KC3O4N5 (P21/c): theory against experiment

Volume: calculated: r²SCAN 13 Å³/atom | experiment: 12.64 Å³/atom (170 K, diffraction)